Q: What does DFT (r2SCAN) give for monoclinic Co2NiSe4?
A: The V/N is 16.7 Å³ per atom.

Q: What does DFT (r2SCAN) give for kesterite-type ZnAg2GeSe4?
A: The V/N is 24.8 Å³ per atom.

Q: What does DFT (r2SCAN) give for Al2CuAgO4 (P-6m2)?
A: The V/N is 10.5 Å³ per atom.

Task: estimate the DFT (r2SCAN) result for BaZn(BO3)F (P-6).
Answer: V/N 13.6 Å³ per atom
In the lab, it shows a volume of 13.59 Å³/atom (diffraction).